First-principles data

TaNbC2 [R3m, rhombohedral], (11-20) face, 6.2 Å film / HSE12s+SOC (remark: doubtful: it includes the strain energy of another functional's geometry) / surface energy γ: 3.58 J/m2
Ni8B3C [P422, tetragonal] / DFT (r2SCAN) / E_f: -0.09 eV/atom
CdZn2S3 [Cm, monoclinic], Al_Cd (site 2 of 2), 1 in 6 / MACE-MPA-0 (machine-learned potential) / substitution energy: -1.01 eV
Ca2LaAg2Ge2 [R-3m, rhombohedral] / r2SCAN+SOC / density of states N(E) averaged over approximately E_F ± 0.2 eV: 0.304 states/eV per atom
MgMn2F6 [R-3, rhombohedral], (0001) face, 5.1 Å film / hybrid DFT (HSE06) / ionization energy: 7.88 eV
La2Zn2Al3 [Cmcm, orthorhombic] / DFT (PBEsol) / E_f: -0.38 eV/atom
Zr3ZnIn2 [P4/mmm, tetragonal], (110) face, 4.4 Å film / hybrid DFT (HSE06) / density of states N(E) averaged over approximately E_F ± 0.2 eV: 1.203 states/eV per atom
Ag2MnCr2S6 [C2/m, monoclinic] / DFT (PBEsol) / magnetic moment: 0.82 μB/atom
PtCoO2 delafossite, Cl_O, 1 in 14 / DFT (r2SCAN) / substitution energy: 4.07 eV
trigonal barium disilicide [P-3m1, trigonal], Ta_Ba, 11.1% Ta / DFT (PBEsol) / density of states N(E) averaged over approximately E_F ± 0.4 eV: 0.440 states/eV per atom
BaLa3In2 [Pmc21], Pb substituting for In (10-fold site), 1 in 8 / DFT (r2SCAN) / lattice constant a: 5.700 Å / b: 10.03 Å / unit-cell edge length c: 7.296 Å / average distance from the dopant site to its 10 nearest neighbors: 3.630 Å / relative change in volume per atom: -0.191 %
CoPtNi2 [I-4m2, tetragonal], (100) face, 9.0 Å film / hybrid DFT (HSE06) (remark: doubtful: the run may have ended in a false, metastable or unconverged electronic or spin state) / magnetic moment: 1.12 μB/atom
Hf2Co6B, (111) film, about 9 Å thick (on the ordered crystal's own axes) / DFT (PBEsol) / work function Φ: 4.92 eV
InBiO4 [P2/c, monoclinic], Zn_In, 1 in 4 / DFT (PBEsol) / substitution energy: 2.66 eV
Al4GaP2As3 [Cm] / r2SCAN+D3(BJ) / calculated E_g: 1.66 eV
RbKZn2P2 [P-3m1], (11-20) surface, 8.1 Å film / MACE-MPA-0+D3(BJ) (machine-learned potential) / surface energy γ: 0.70 J/m2
BaCaLa2Rh [P2/m, monoclinic], Sr_Ca, 1 in 6 / DFT (PBEsol) / density of states N(E) averaged over approximately E_F ± 0.4 eV: 1.138 states/eV per atom
stannous oxide (SnO) [Pca21, orthorhombic] / r2SCAN+rVV10 / atomic volume: 19.0 Å³ per atom [measured: SnO (P4/nmm): volume = 18.13 Å³/atom (296 K, diffraction)]
NaMnCl3 [R-3], neutral Cl interstitial, 30-atom cell / r2SCAN+rVV10 / total magnetization of the cell: 29 μ_B / largest local magnetic moment (spin contribution): 4.551 μ_B
CsNiI3 [P63/mmc, hexagonal], (10-10) face, 20.5 Å film / HSEsol (remark: not the ground state) / magnetic moment: 0.40 μB/atom
CuH6N2Br [C2/c, monoclinic], Pb_Cu, 1 in 4 / DFT (LDA) / total magnetization of the cell: 1 μ_B / largest local magnetic moment (spin contribution): 0.608 μ_B
Co2PtPdSi2 [P4mm] / DFT (PBEsol) / density of states N(E) averaged over approximately E_F ± 0.4 eV: 0.837 states/eV per atom
Ta2Fe3Co [P63/mmc] / EAM (force field) / softest optical mode frequency at q = 0 (negative if unstable): 82.70 cm-1
SrAg3Ga2 [C2/m, monoclinic] / DFT (PBEsol) / atomic volume: 20.7 Å³ per atom